Ti4NbN5 (R-3m), uniaxial strain ε = +3% along [0001] / LDA / V/N: 9 A^3/atom
TbNi2O4 (Cmcm) / PBE+U / V/N: 11 A^3/atom
Ge2SeTe (P4/mmm), at p = 1.5 GPa / PET-MAD-S 1.6 (machine-learned potential) / V/N: 24 A^3/atom
RbNbF3 (Pm-3m), uniaxial strain ε = +2.4% along [110] / PBE / V/N: 17 A^3/atom
MnFe2Co4Ni5 (Pmm2), +1.6% biaxial strain parallel to (001) / PBE / V/N: 11 A^3/atom
Sc2InN3 (C2/m), C2/m-ordered, unlike-pair fraction 44% / PBEsol / V/N: 12 A^3/atom
gamma-TiCu (P4/nmm), +1.5% biaxial strain in the (110) plane / PBEsol / V/N: 14 A^3/atom [experimental value: unstrained TiCu (P4/nmm): volume = 14.22 Å³/atom (diffraction)]
CrSi2-type HfSn2, +2.4% biaxial strain parallel to (0001) / PET-OMat-S (machine-learned potential) / V/N: 24 A^3/atom
InGaSe2 (P63mc) / PBE+D3(BJ) / V/N: 27 A^3/atom
α-elemental iron / PBE / V/N: 12 A^3/atom [experimental value: volume = 11.78 Å³/atom (diffraction)]
lead(II) zirconate (Amm2) / CHGNet 0.3.0 (machine-learned potential) / V/N: 15 A^3/atom [experimental value: volume = 14.36 Å³/atom (diffraction)]
WC-type NbN (P-6m2) / PBE / V/N: 11 A^3/atom [experimental value: volume = 10.44 Å³/atom (diffraction)]
rock salt caesium chloride (Fm-3m) / SevenNet-l3i5 (machine-learned potential) / V/N: 45 A^3/atom [experimental value: volume = 43.24 Å³/atom (diffraction)]
PbSnSeTe (P4/mmm), at p = 3 GPa / LDA / V/N: 28 A^3/atom
fcc elemental lithium / PBE / V/N: 20 A^3/atom [experimental value: volume = 21.35 Å³/atom (diffraction)]
LaLuAl2O6 (I-42m), at p = 3 GPa / PET-OMat-S (machine-learned potential) / V/N: 10 A^3/atom
HgHfCO (P3m1) / PBEsol / V/N: 17 A^3/atom
Pt3PdSi4 (Pm) / PET-OMat-S (machine-learned potential) / V/N: 15 A^3/atom
InGaTe2 (I222), +2.4% biaxial strain parallel to (001) / PBEsol / V/N: 29 A^3/atom
Hf2TiIrSi4 (Pm), uniaxial strain ε = -2.25% along [010] / PET-OMAD-S (machine-learned potential) / V/N: 15 A^3/atom
Ag2NiGeO4 (Pmm2), -2% biaxial strain parallel to (001) / PET-OMat-S (machine-learned potential) (remark: doubtful: it relaxed to a cell whose proportions differ from the given one's by over 8%) / V/N: 12 A^3/atom
CSi9 (R3m) / GFN1-xTB (tight binding) / V/N: 20 A^3/atom
TaVS2 (R-3m) / PBEsol / V/N: 14 A^3/atom
lead zirconate titanate 50/50 (Amm2) / MACE-MPA-0 (machine-learned potential) (remark: doubtful: it relaxed to a cell whose proportions differ from the given one's by over 8%) / V/N: 15 A^3/atom